Computed values

## Cs4K2SbP (space group P-6m2)
HSE06 hybrid DFT results
theoretical direct gap Eg,dir: 0.854 eV

## In2Al2NAs3 (space group Cmmm)
HSE06 hybrid DFT results
remark: doubtful: it includes the strain energy of another functional's geometry
E_f: 0.14 eV/atom

## YGa3 (space group I4/mmm)
r2SCAN meta-GGA results
DOS within ~0.4 eV of EF: 0.458 states/eV per atom

## Co3Ni (space group R-3m), -1.5% biaxial strain in the (0001) plane
DFT (PBEsol) results
unit-cell parameter a: 2.410 Å
unit-cell parameter c: 24.25 Å
theoretical density: 9.614 g cm⁻³
mean NN distance: 2.410 Å
shortest Co–neighbor distance in the first coordination shell: 2.410 Å
longest center-to-vertex distance in the Co coordination polyhedron: 2.462 Å

## brookite TiO2 (space group Pbca), -0.75% biaxial strain parallel to (001)
DFT (PBEsol) results
direction-averaged hole mass mh (harmonic mean): 1.443 mₑ
energy difference ΔE with respect to the unstrained lattice: 1.346 meV atom⁻¹
half-trace of the in-plane stress tensor (compression negative): -2.328 GPa
measured: unstrained TiO2 (anatase, I41/amd): hole mass 0.8 m_e

## trigonal ordered Ga0.625Al0.375Se0.875S0.125 (space group P3m1), under 1 GPa
HSE06+D3 results
theoretical electronic band gap: 1.70 eV

## trigonal Mg1 Pb1 Se3 Sn1 (space group P3m1), in the unit cell of MgPbSnS3
DFT (PBEsol) results
DOS within ~0.2 eV of EF: 0.053 states/eV per atom
G_Hill: 34.77 GPa
Young's modulus (Voigt–Reuss–Hill average): 92.64 GPa
elastic tensor component C11: 133.2 GPa
elastic tensor component C12: 55.31 GPa
elastic tensor component C13: 83.07 GPa

## LaCuO3 (space group R-3c), -2% uniaxial strain along [0001]
r2SCAN meta-GGA results
avg. transverse strain εT: 0.665 %

## C18H10Cl2 (space group P-1), at 3 GPa
r2SCAN+D3(BJ) results
direction-averaged hole mass mh (harmonic mean): 2.056 mₑ

## CuAl2-type FeGe2, ε_[001] = -0.75%, uniaxial
DFT (PBEsol) results
DOS within ~0.2 eV of EF: 0.486 states/eV per atom
spin polarization ratio near the Fermi energy: -26.03 %
max. atomic spin moment ms: 1.165 Bohr magnetons
energy difference ΔE with respect to the unstrained lattice: 0.695 meV atom⁻¹
longitudinal stress in uniaxial tension (+) or compression (−): -2.129 GPa
measured: unstrained FeGe2 (I4/mcm): ordered moment 1.2 μB (for Fe)

## rhombohedral As1 Mo3 P2 (space group R32), ordered R32 structure with 58% unlike-atom pairs
PET-MAD-S 1.6 (machine-learned potential) results
volume: 15.0 Å3/atom

## Ti5Mo4Al (space group P4/mmm)
EAM (force field) results
G_Hill: 65.68 GPa
Young's modulus (Voigt–Reuss–Hill average): 171.3 GPa
elastic tensor component C11: 223.4 GPa
elastic tensor component C12: 116.5 GPa
elastic tensor component C13: 116.9 GPa
elastic tensor component C33: 176.4 GPa